Computed values

We ran RPBE on VNbCN (R3m) and found that its density of states N(E) averaged over approximately EF ± 0.4 eV is 0.469 states/eV per atom. We ran SCAN on Ti3SnO8 (P3m1) (remark: doubtful: it includes the strain energy of another functional's geometry) and found that its formation energy referenced to the P63/mmc phases of TiO2 and SnO2 is -10.35 meV atom⁻¹. We ran LDA on the point defect V(P)^{×} in GaP (R-3m) (28-atom cell, P-rich) (remark: doubtful: it includes the strain energy of another functional's geometry) and found that its formation energy is 2.85 eV. When an atomically thin sheet of W4SeS7 (R3m) (2 layers) is calculated with PET-MAD-S 1.6+D3(BJ) (machine-learned potential), the cleavage energy Ecl is 0.51 J m⁻². When the (010) surface of ZrO2 (Pnma) (5.1 Å film) is calculated with PBE0@PBE, the calculated Eg^dir is 5.990 eV. In experiments on bulk ZrO2 (monoclinic, P21/c), the smallest direct gap is 5.3 eV (electron energy loss spectroscopy). When Ga4N2PAs (P3m1) is calculated with PBEsol, the density of states N(E) averaged over approximately EF ± 0.4 eV is 0.078 states/eV per atom. We ran r2SCAN on the point defect Pb(Nb) in Zr2TaNbN4 (Pmm2) (1 in 4) and found that its density of states N(E) averaged over approximately EF ± 0.4 eV is 0.335 states/eV per atom. When ScInN2 (Cm) is calculated with PET-MAD-S 1.6+D3(BJ) (machine-learned potential), the Voigt–Reuss–Hill shear modulus is 123.7 GPa, the Hill-averaged Young's modulus is 307.9 GPa, the Poisson's ratio (Hill) is 0.245, the polycrystalline longitudinal sound velocity is 7.439 km s⁻¹, the polycrystalline transverse sound velocity is 4.325 km s⁻¹ and the Debye temperature (elastic) is 627.7 K. When the (11-20) surface of NiTeSe (P3m1) (9.3 Å film) is calculated with PBEsol, the WF is 4.83 eV. When the (110) surface of NiCuZn2 (P4/mmm) (3.8 Å film) is calculated with PBE, the mean nearest-neighbour (NN) spacing is 2.471 Å, the distance between the top and bottom atomic planes of the slab is 2.215 Å and the minimum distance between any two atoms is 2.416 Å. We ran HSE06@PBE on an atomically thin sheet of Sb4Se3Te3 (Pm) (2 layers) (remark: doubtful) and found that its conduction band minimum below the vacuum level is 4.67 eV. When the (110) surface of CsCl-type ScCu (18.5 Å film) is calculated with revPBE (remark: doubtful: it includes the strain energy of another functional's geometry), the surface formation energy is 1.17 J m⁻². When Ge substituting for Ga in a sheet of InGaTe2 (11.1% Ge) is calculated with HSEsol, the calculated maximum bandgap in the neighbourhood of the Fermi energy is 0.753 eV, the net spin magnetic moment per cell is 1 μ_B and the largest on-site spin moment is 0.149 μ_B. We ran r2SCAN on the point defect Au(Ir) in A15 Nb3Ir (1 in 8) and found that its substitution energy E_sub is 1.48 eV. When the (010) surface of Ag2InSn (P2_1/m) (7.4 Å film) is calculated with PET-OMat-S (machine-learned potential), the surface formation energy is 0.39 J m⁻². When an atomically thin sheet of WMoO6 (Pm) (2 layers) is calculated with rev-vdW-DF2, the calculated VBM–CBM gap is 0.66 eV.